DFT results

Ti3Ta4Ru7 (R-3m) was studied in DFT (PBE), where its density equals 12.12 g/cm³, its energy above competing phases equals 7 meV/atom, its cohesive energy equals 7.33 eV/atom and its states at Fermi level equals 1.06 per eV per atom. ordered GeTe₀.₅Se₀.₅ (R3m, no. 160) was studied in r2SCAN+rVV10, where its volume equals 25.0 Å³ per atom. NbI₂Cl (C2/m, no. 12) was studied in HSE06 hybrid DFT, where its computed least direct gap equals 1.10 eV. Ag₃NiF₆ (Pmma, no. 51) was studied in r2SCAN+U, where its formation energy equals -1.48 eV per atom. Within r2SCANh, KInSe2 (R-3m) is found to have a computed band gap of 2.18 eV. Experimentally, KInSe2 (C2/c) has an optical gap of 2.71 eV (at an unstated temperature, from a Tauc plot of absorption, on a film). Within PBEsol+DMFT on the frontier bands at 600 K with U = 3 eV and J = 0.25 eV, paramagnetic, KRuO3 (R-3) (u: 3.0, j: 0.25, kelvin: 600) is found to have a paramagnet's gap by DMFT on the frontier bands of 1.3 eV, a paramagnet's lasting local moment along one axis by DMFT on the frontier bands of 2.9 μB and an instantaneous local moment along one axis by DMFT on the frontier bands of 2.9 μB. Within r2SCAN+U fit to orders, Monte Carlo, rhombohedral lanthanum ferrite (transition: Néel) is found to have a Néel temperature by the fit to orders of 644 K. Experimentally, LaFeO3 (Pnma) has a Néel temperature of 750 K (approximate). BaAgNpN₃ (Cmcm, no. 63) was studied in r2SCAN meta-GGA, where its formation energy equals -0.74 eV per atom. Within PBEsol+DMFT at 600 K, paramagnetic, MnF3 (C2/c) (double counting: following, kelvin: 600) is found to have a paramagnet's gap by DMFT of 2.6 eV, a paramagnet's largest lasting local moment along one axis by DMFT of 3.9 μB and a largest instantaneous local moment along one axis by DMFT of 3.97 μB. Within r2SCAN meta-GGA, Lu₂ZnMnO₆ (P2₁/c, no. 14) is found to have a volume of 10.6 Å³ per atom. Within r2SCAN meta-GGA, LiHfZrN3 (R-3m) is found to have a volume of 11.3 Å³ per atom. Within r2SCAN+U, MgMnVF₆ (P4₂nm, no. 102) is found to have a largest atomic moment of 4.25 μB, a magnetisation of 0.21 T and a lead of parallel spins over the best other order of -9.8 meV per magnetic atom. monoclinic barium bismuthate (C2/m, no. 12) was studied in HSE06 hybrid DFT, where its net magnetic moment equals 0.00 μB per atom. Within r2SCAN meta-GGA, Co₂GeSiS₆ (P4₂cm, no. 101) is found to have a largest atomic moment of 2.19 μB, a magnetisation of 0.00 T and a lead of parallel spins over the best other order of -131.7 meV per magnetic atom. Within DFT (PBE), LaCo₂Cu₃ (P6/mmm, no. 191) is found to have a formation energy of -0.02 eV per atom. Within r2SCAN meta-GGA, U₃AsN₄ (R-3m, no. 166) is found to have a formation energy of -1.58 eV per atom. Within DFT (PBE), RbEuF₃ (Pnma, no. 62) is found to have a net magnetic moment of 1.39 μB per atom. Within DFT (PBE), Li₂RhAl (F-43m, no. 216) is found to have a computed band gap of 0.00 eV. potassium tetraiodoaurate (P2₁/c, no. 14) was studied in optB86b-vdW, where its volume equals 38.8 Å³ per atom. Within r2SCAN meta-GGA, YHfSn (Pnma, no. 62) is found to have a shear modulus of 46 GPa and a Young's modulus of 117 GPa. Within r2SCAN+rVV10, MgZr2N (P-3m1) is found to have a volume of 17.8 Å³ per atom. Within HSE06 hybrid DFT, ZrTiO4 (C2/m) is found to have a computed least direct gap of 5.09 eV and a density of 4.26 g/cm³. When ZrTiO4 (alloy, Pbcn) is measured, the band gap is 3.65 eV (diffuse reflectance at room temperature). When ZrTiO4 (orthorhombic, Pbcn) is measured, the density is 5.15 g/cm³ (theoretical density from unit cell). SrMg₅N₄ (R3m, no. 160) was studied in r2SCAN meta-GGA, where its volume equals 13.5 Å³ per atom. Within r2SCAN meta-GGA, Ni₂MnGe (I4/mmm, no. 139) is found to have a net magnetic moment of 1.22 μB per atom. CNTSe (C2, no. 5) was studied in r2SCAN+rVV10, where its formation energy equals -0.32 eV per atom. Li₃Al₃Se₄S₂ (Pna2₁, no. 33) was studied in r2SCANh, where its computed band gap equals 4.66 eV. NiGaGe (F-43m, no. 216) was studied in r2SCAN meta-GGA, where its bulk modulus equals 121 GPa. lanthanum lutetium oxide (R3c, no. 161) was studied in PBE0, where its computed band gap equals 6.51 eV. Measurements on LaLuO3 (perovskite, Pnma) find an optical gap of 5.6 eV. silane (I-42m, no. 121) was studied in r2SCAN+D4, where its density equals 0.83 g/cm³ and its energy above competing phases equals 2 meV/atom. Na-ordered P2-NaCo2O4 (Pmmn) was studied in r2SCAN+rVV10, where its density equals 4.63 g/cm³, its energy above competing phases equals -5 meV/atom, its cohesive energy equals 4.71 eV/atom and its states at Fermi level equals 0.27 per eV per atom. monoclinic rubidium molybdate was studied in G0W0 with the Bethe-Salpeter equation (from r2SCAN), where its energy of the lowest direct exciton by G0W0 and the Bethe-Salpeter equation equals 4.70 eV and its computed binding energy of the exciton that the optical gap counts equals 2.92 eV. Within r2SCAN+rVV10, orthorhombic bismuth selenide is found to have a share of Bi s in the valence edge of 6 %.